{"compound": "AgSeO3", "space_group": "C2/m", "method": "SCAN+rVV10", "mean atomic volume [A^3/atom]": 15.4}
{"compound": "pyrite PtN₂", "system": "-1% (111) biaxial strain", "method": "DFT (r2SCAN)", "mean atomic volume [A^3/atom]": 9.2}
{"compound": "RhSn₂", "space_group": "Fm3̄m", "method": "vdW-DF-C09", "mean atomic volume [A^3/atom]": 21.6, "measured": "RhSn2 (I4/mcm): volume = 19.25 Å³/atom (diffraction)"}
{"compound": "Hg₃Sn₃S₂Te₄", "space_group": "P4mm", "method": "DFT (LDA)", "mean atomic volume [A^3/atom]": 26.3}
{"compound": "YbFeIn₅", "space_group": "P4/mmm", "method": "MACE-MPA-0 (machine-learned potential)", "remark": "not the ground state", "mean atomic volume [A^3/atom]": 23.3}
{"compound": "RuNiCu₃Al₅", "space_group": "P4mm", "method": "MACE-MPA-0 (machine-learned potential)", "mean atomic volume [A^3/atom]": 13.0}
{"compound": "TiRh₇", "space_group": "Fm3̄m", "method": "hybrid DFT (HSE06)", "mean atomic volume [A^3/atom]": 13.6}
{"compound": "NaLuTe₂", "space_group": "R3̄m", "method": "MACE-MPA-0 (machine-learned potential)", "mean atomic volume [A^3/atom]": 31.1}